{"compound": "H5 K3 Zn1", "space_group": "I4/mcm", "system": "under biaxial strain of +1.5% in the (100) plane", "method": "PBEsol", "volume [Å³/atom]": 16.8, "experimental value": "unstrained H5 K3 Zn1 (I4/mcm): volume = 17.83 Å³/atom (diffraction)"}
{"compound": "tetragonal zirconium oxysulfide", "method": "PET-OMAD-S (machine-learned potential)", "volume [Å³/atom]": 13.4, "experimental value": "ZrOS (P213): volume = 15.40 Å³/atom (diffraction)"}
{"compound": "Hf1 S1 Se1", "space_group": "P-6m2", "method": "PBE", "remark": "doubtful: it includes the strain energy of another functional's geometry", "formation energy [eV/atom]": -1.29}
{"compound": "Al2 Ga2 In1 Sb5", "space_group": "Cm", "method": "PET-MAD-S 1.6+D3(BJ) (machine-learned potential)", "lowest optical phonon at the zone centre (negative if imaginary) [cm⁻¹]": 41.85}
{"compound": "AgInAsCl", "space_group": "I212121", "method": "PET-OMat-S (machine-learned potential)", "volume [Å³/atom]": 30.1}
{"compound": "Li1 Ni1 O7 P2", "space_group": "C2", "system": "under biaxial strain of +1.6% in the (100) plane", "method": "SevenNet-0 (machine-learned potential)", "energy relative to the unstrained cell [meV/atom]": 2.069, "mean in-plane stress, positive in tension [GPa]": 1.878}
{"compound": "Co1 Fe1 Mn1", "space_group": "P3m1", "system": "uniaxially strained by +2.4% along [11-20]", "method": "PBEsol", "remark": "doubtful", "density of states within about 0.2 eV of the Fermi level [states/eV per atom]": 1.388, "mean Fermi velocity [10⁵ m/s]": 2.884, "spin polarisation near the Fermi level [%]": -5.95, "largest spin moment on one atom [μB]": 0.844, "energy relative to the unstrained cell [meV/atom]": 7.469, "uniaxial stress, positive in tension [GPa]": 9.445}
{"compound": "γ′-tetracobalt nitride", "system": "same cell size and shape as Mn4N", "method": "PBEsol", "bulk modulus [GPa]": 234}